First-principles data

crystal  symmetry  case  method  result  expt.
Fe₂PdPt  Pmmm, orthorhombic  -  PBE  average DOS within approximately ±0.4 eV of the Fermi level 0.770 states/eV per atom; spin polarization P close to the Fermi level -52.45 %; largest local magnetic moment (spin contribution) 2.964 μ_B  -
Be₃Ti  R3̄m, rhombohedral  ε_[112̄0] = +0.8%, uniaxial  r2SCAN  average DOS within approximately ±0.4 eV of the Fermi level 0.334 states/eV per atom; spin polarization P close to the Fermi level 0.56 %; largest local magnetic moment (spin contribution) 0.753 μ_B  -
germanium disulfide  Pa3̄, cubic  -  r2SCAN  average DOS within approximately ±0.4 eV of the Fermi level 0.339 states/eV per atom  -
C₂Ge₂NbSi₃  P3m1, trigonal  constrained to the PbSi₃C₂Ge₂ lattice  rev-vdW-DF2  average DOS within approximately ±0.4 eV of the Fermi level 0.433 states/eV per atom  -
CHf₆N₅  P3̄m1, trigonal  ε_[11̄00] = +0.5%, uniaxial  r2SCAN+rVV10  average DOS within approximately ±0.4 eV of the Fermi level 0.264 states/eV per atom  -
FePt₃  P4/mmm, tetragonal  at 1.5 GPa  RPBE  average DOS within approximately ±0.4 eV of the Fermi level 0.870 states/eV per atom; largest local magnetic moment (spin contribution) 3.357 μ_B  FePt3 (Pm-3m) at ambient pressure: ordered moment = 3.3 μB (for Fe, neutron diffraction)
V2AlO4  Fd-3m  +4.5% shear strain between [110] and [001]  LDA  average DOS within approximately ±0.4 eV of the Fermi level 0.602 states/eV per atom; strain energy 4.582 meV/atom; shear stress τ 3.465 GPa  -
pyrite-type NiAs2  Pa-3  -  PBEsol  average DOS within approximately ±0.4 eV of the Fermi level 0.297 states/eV per atom  -